At the PBEsol level, Ca₂Pt₃Rh intermetallic (R3̄m, rhombohedral) (remark: without LO-TO splitting) shows a highest zone-center phonon frequency of 245 cm-1. At the LDA level, PtMn intermetallic (Pm3̄m, cubic) (remark: not the ground state) shows a volume of 14.1 Å³/atom. Experiment gives PtMn (P4/mmm) a volume of 14.66 Å³/atom (diffraction).